GGA-PBEsol run on RhNi2Al3 (P4/mmm) finished: atomic volume = 12.2 Å³ per atom
r²SCAN run on La2PtSn2 (C2/m) finished: atomic volume = 27.5 Å³ per atom
GGA-PBEsol run on Li2CuAs (Cmcm) finished: atomic volume = 15.5 Å³ per atom
HSE06 run on Ag2HgGeSSe3 (Cm) finished: atomic volume = 25.8 Å³ per atom
LAK run on A15 Nb3Rh finished: atomic volume = 17.8 Å³ per atom; vs observed: volume 16.73 Å³/atom (diffraction)
r²SCAN run on HfVGa (P4/nmm) finished: atomic volume = 16.7 Å³ per atom
GGA-PBEsol run on Sc2Pt4Zn3 (C2/m) finished: atomic volume = 15.2 Å³ per atom
rev-vdW-DF2 run on Pt3NiS8 (R-3m) finished: atomic volume = 19.2 Å³ per atom
r²SCAN run on Sc6AgTe2 (P-62m) finished: atomic volume = 22.6 Å³ per atom; vs observed: Sc6AgTe2 (Pnma): volume 23.34 Å³/atom (diffraction)
PET-MAD-S 1.6+D3(BJ) (machine-learned potential) run on ThNAt (P4/nmm) finished: atomic volume = 27.5 Å³ per atom
AM05 run on TiTa5Ni2 (P-4m2) finished: atomic volume = 15.7 Å³ per atom
GGA-PBEsol run on MgBeSi2AsP3 (P1) finished: atomic volume = 19.2 Å³ per atom
GGA-PBEsol run on FePt5Zn4 (P4/mmm) finished: atomic volume = 13.9 Å³ per atom
HSE06 run on CaMg5Se6 (C2/m) finished: atomic volume = 21.4 Å³ per atom
MACE-MPA-0 (machine-learned potential) run on orthorhombic perovskite MgTiO3 (Pnma) finished: atomic volume = 10.1 Å³ per atom; vs observed: MgTiO3 (R-3): volume 10.26 Å³/atom (diffraction)
EAM (force field) run on Cu4Al3 (R3m) finished: atomic volume = 13.1 Å³ per atom
GGA-PBEsol run on In4SiGeS10 (P1) finished: atomic volume = 27.1 Å³ per atom
PET-OMat-S (machine-learned potential) run on Mg2Pt5P2 (P4/mmm) finished: atomic volume = 15.9 Å³ per atom
r²SCAN run on Mg2Ni3As (P63/mmc) finished: atomic volume = 13.4 Å³ per atom
MACE-MPA-0 (machine-learned potential) run on Co4Sb4Te3S (P1) finished: atomic volume = 20.2 Å³ per atom
PET-MAD-S 1.6 (machine-learned potential) run on Ag6Cu (R-3m) finished: atomic volume = 16.6 Å³ per atom
HSE06 run on Ni2Pd2Cu (Cmcm) (remark: doubtful: the cell isn't fully relaxed) finished: atomic volume = 13.3 Å³ per atom
GGA-PBEsol run on Sr3CaAu8Al4 (Imm2) finished: atomic volume = 22.5 Å³ per atom
GGA-PBEsol run on Y3WHf3N8 (R-3m) finished: atomic volume = 12.9 Å³ per atom
r²SCAN+SOC run on TaPt2Pd (Pmmn) finished: atomic volume = 15.4 Å³ per atom
PET-MAD-S 1.6 (machine-learned potential) run on TaRu (C2/c) finished: atomic volume = 15.9 Å³ per atom; vs observed: TaRu (P4/mmm): volume 15.37 Å³/atom (diffraction)
r²SCAN+rVV10 run on VCr3Rh20 (Fmm2) finished: atomic volume = 13.3 Å³ per atom
PET-OMat-S (machine-learned potential) run on Ir4CoRu4 (Imm2) finished: atomic volume = 13.8 Å³ per atom
GGA-PBEsol run on La3Rh2InGa2 (Amm2) finished: atomic volume = 23.3 Å³ per atom
r²SCAN run on MgCdHg8S8Se2 (C2) finished: atomic volume = 26.4 Å³ per atom
r²SCAN run on BeS (P42/mnm) finished: atomic volume = 15.1 Å³ per atom
MACE-MPA-0 (machine-learned potential) run on Li4NpO5 (I4/m) finished: atomic volume = 10.2 Å³ per atom